First-principles data

PET-OMat-S (machine-learned potential) predicts that RuAuGe2 [Pmn21] has an enthalpy of formation of -0.06 eV/atom. BLYP gives PtPdNi2 [C2/m] (+1% uniaxial strain along [100]) a DOS near E_F (about ±0.2 eV) of 1.595 states/eV per atom, an average Fermi velocity of 2.358 10⁵ m/s, a spin polarization near E_F of -75.14 %, a largest atomic spin magnetic moment of 0.826 μB, a total energy per atom referenced to zero strain of 1.018 meV/atom and a tension-positive uniaxial stress of 2.073 GPa. Stillinger-Weber (force field) gives 8H-zinc sulfide [P6_3mc] (P = 4 GPa) a volume per atom of 19.0 Å^3/atom. Measurements on ZnS (8-layer polytype, P63mc) at ambient pressure find a volume of 19.71 Å³/atom (diffraction). PET-OMat-S (machine-learned potential) predicts that YAlBN3 [P3m1] has an enthalpy of formation of -0.74 eV/atom. DFT-PBEsol predicts that Ge2 Ni1 Pd3 Si2 [Pm] (+2% equibiaxial strain in (001), other strain components zero) has an average distance from each atom to its closest neighbor of 2.421 Å, a shortest Pd–neighbor distance in the first coordination shell of 2.369 Å and a maximum distance from Pd to its first-shell neighbors of 2.964 Å. rSCAN predicts that L10 CoPt (magnetic ordering: ferromagnetic) has a calculated bandgap of 0.00 eV. In the lab, CoPt (phase not stated) shows a band gap of 0 eV (metallic, no gap). r2SCAN+rVV10 predicts that O6 Sn1 Sr2 Ta1 [C2/m] has a DOS near E_F (about ±0.2 eV) of 0.210 states/eV per atom. DFT-PBEsol predicts that titanium dioxide [P6_3/mmc] has a calculated bandgap of 3.30 eV. Measurements on TiO2 (anatase, I41/amd) find a band gap of 3.3 eV (298 K, stated as direct). DFT-PBEsol predicts that Hf3 Ni2 Si3 [Cmcm] (+3.6% (100) biaxial strain) has a maximum distance from Hf to its first-shell neighbors of 3.492 Å and a lattice strain Δd/d_0 of the (100) planes of -3.013 %. DFT-PBEsol gives Hf2CN [R-3m] (+1% biaxial strain in the (0001) plane) a lattice strain Δd/d_0 of the (0001) planes of -0.624 %. DFT-PBE gives cubic SrVO3 [Pm-3m] (-0.5% (111) biaxial strain) a DOS near E_F (about ±0.2 eV) of 0.306 states/eV per atom and a largest atomic spin magnetic moment of 0.001 μB. DFT-PBE predicts that LaYCr2O6 [P4/mmm] (remark: not the ground state) has a harmonic mean of the directional hole effective masses of 1.814 mₑ and a largest atomic spin magnetic moment of 2.638 μB. PET-OMat-S+D3(BJ) (machine-learned potential) gives Br5 I1 Rb2 Sn1 Sr1 [Pmmm] a volume per atom of 42.1 Å^3/atom. DFT-PBE predicts that MnFeNi2 [Pmmm] (-1% biaxial strain in the (100) plane) has a total magnetic moment per atom of 1.86 μB per atom. MACE-MPA-0 (machine-learned potential) gives Ca2SnTiO6 [P4/mmm] an enthalpy of formation of -2.72 eV/atom. DFT-PBEsol predicts that InGaNSb [Pmc21] (+1% uniaxial strain along [001]) has a DOS near E_F (about ±0.2 eV) of 0.130 states/eV per atom, a total energy per atom referenced to zero strain of 0.779 meV/atom and a tension-positive uniaxial stress of 1.178 GPa. DFT (r2SCAN) predicts that rutile FeF2 [P42/mnm] has an enthalpy of formation of -2.37 eV/atom. When it is measured, the formation enthalpy is -744 kJ/mol. optB88-vdW gives WNb2ReS8 [Pmm2] (-3% biaxial strain in the (001) plane, other dimensions held) a DOS near E_F (about ±0.4 eV) of 0.272 states/eV per atom. DFT-PBE gives ScLuIn2O6 [I-42m] a harmonic mean of the directional hole effective masses of 0.780 mₑ. DFT (r2SCAN) gives Ba3 O9 Ti1 Zr2 [P4/mmm] a length of lattice vector a of 4.152 Å, a c lattice constant of 12.37 Å, a theoretical density of 6.123 g cm⁻³, an average distance from each atom to its closest neighbor of 2.210 Å, a shortest Ba–neighbor distance in the first coordination shell of 2.844 Å and a maximum distance from Ba to its first-shell neighbors of 2.977 Å. PBE+U predicts that Mn1 O10 Sr4 Ti2 [I4/mmm] has an enthalpy of formation of -3.20 eV/atom. WC gives rock-salt ScP [Fm-3m] a calculated bandgap of 0.00 eV. Experiment gives it a band gap of 1.1 eV (p to d gap). DFT (r2SCAN) predicts that Co1 Ge1 Ru1 Si1 [P4mm] (-3% (110) biaxial strain) has a DOS near E_F (about ±0.2 eV) of 0.567 states/eV per atom, an average Fermi velocity of 2.724 10⁵ m/s, a total energy per atom referenced to zero strain of 34.69 meV/atom and an average in-plane stress (tensile positive) of -15.34 GPa. PET-MAD-S 1.6 (machine-learned potential) predicts that titanium nitride has a volume per atom of 9.5 Å^3/atom. Experiment gives it a volume of 9.51 Å³/atom (diffraction). DFT (LDA) predicts that body-centered cubic copper has a volume per atom of 11.0 Å^3/atom. Experimentally, Cu (Fm-3m) has a volume of 11.83 Å³/atom (diffraction). PET-OMAD-S (machine-learned potential) gives Bi1 Ca1 Mg2 P1 [P3m1] a G_VRH of 27.99 GPa, an E_VRH of 69.52 GPa, an elastic stiffness coefficient c11 of 82.05 GPa, an elastic stiffness coefficient c12 of 34.18 GPa, an elastic stiffness coefficient c13 of 26.04 GPa and an elastic stiffness coefficient c33 of 69.88 GPa. DFT-PBEsol gives C6 Si5 Ta1 [P3m1] (-1.6% (11-20) biaxial strain) a volume per atom of 10.7 Å^3/atom. DFT-PBE predicts that pilsenite (Bi4Te3) (+3% equibiaxial strain in (0001), other strain components zero) has an average distance from each atom to its closest neighbor of 3.167 Å, a shortest Te–neighbor distance in the first coordination shell of 3.145 Å and a maximum distance from Te to its first-shell neighbors of 3.336 Å. GFN1-xTB (tight binding) gives SnSi3C4 [P3m1] a K_0 of 198 GPa. DFT-PBEsol predicts that Cu2 Fe1 Si1 Te4 [Fmm2] (-0.8% (001) biaxial strain) has a largest atomic spin magnetic moment of 2.735 μB, a total energy per atom referenced to zero strain of 0.730 meV/atom and an average in-plane stress (tensile positive) of -0.566 GPa. DFT-PBE predicts that B2 Co1 Fe1 [P2_1/m] (remark: doubtful: it includes the strain energy of another functional's geometry) has an enthalpy of formation of -0.37 eV/atom. DFT (r2SCAN) predicts that anatase HfO2 [I41/amd] (remark: without LO-TO splitting) has a top zone-centre optical mode of 655 1/cm. As measured, HfO2 (monoclinic, P21/c) has a highest zone-centre phonon of 774 cm⁻¹ (highest Raman-active mode, Raman spectroscopy).